Simulation summary

Q: What does r²SCAN give for the (112) surface of NbNi2Si2 (space group I4/mmm) (no spin)?
A: The work function Φ is 4.84 eV.

Task: estimate the r²SCAN result for Li$_{4}$Ca$_{4}$Si$_{2}$S$_{5}$ (space group P$\bar{3}$m1).
Answer: ρ$_{calc}$ 2.26 g/cm3, energy above the lowest-energy combination of other phases 16 meV atom⁻¹ and cohesive energy 4.25 eV per atom

Task: estimate the r²SCAN+rVV10 result for AgHgCd$_{35}$Te$_{24}$Se$_{12}$ (space group P$\bar{4}$m2) (spin-restricted).
Answer: ρ$_{calc}$ 5.84 g/cm3, cohesive energy 2.49 eV per atom and density of states at the Fermi energy 0.091 per eV per atom

Task: estimate the r²SCAN result for V$_{5}$S$_{9}$ (space group Pnma).
Answer: largest local moment 1.81 μ_B, saturation magnetization 0.31 T, spin polarization ratio at the Fermi energy (absolute value) 94 % and min(E$_{non}$-FM) − E$_{FM}$ 9 meV per magnetic atom

Task: estimate the r²SCAN+U result for the (0 1 0) facet of Co$_{2}$Ge$_{3}$SbO$_{12}$ (space group Cmm2).
Answer: energy of adsorption E$_{ad}$ of H bound to an anion -2.79 eV

Task: estimate the r²SCAN result for Ni2CuZn (space group Pmma) (remark: the magnetic order is undecided).
Answer: largest local moment 0.36 μ_B, saturation magnetization 0.14 T, spin polarization ratio at the Fermi energy (absolute value) 61 % and min(E$_{non}$-FM) − E$_{FM}$ 1 meV per magnetic atom

Q: What does a hybrid's calculation of manganese's light (HSE06 ΔSCF on r²SCAN+U's structure, scaled to measurement) give for Zn$_{3}$Sb$_{4}$O$_{6}$F$_{6}$ (space group I$\bar{4}$3m)?
A: The emission energy E$_{em}$ of Mn²⁺ is 2.15 eV.

Q: What does HSE give for Cd$_{7}$P$_{2}$O$_{4}$S$_{6}$F$_{4}$ (space group P$\bar{4}$)?
A: The theoretical energy band gap is 2.43 eV.

Q: What does r²SCAN+rVV10 give for BaHfSe$_{3}$ (space group Pnma)?
A: The volume is 27.1 Å^3/atom.

Q: What does r²SCAN give for Ta$_{6}$V$_{8}$Ge$_{3}$C$_{10}$As$_{3}$ (space group Pm)?
A: The volume is 12.1 Å^3/atom.

Task: estimate the r²SCAN result for La2GaAl3 (space group Fmmm).
Answer: magnetic moment 0.00 μB per atom

Task: estimate the r²SCAN result for K$_{2}$Au$_{3}$Te$_{3}$ (space group R32).
Answer: ΔE$_{f}$ -0.54 eV per atom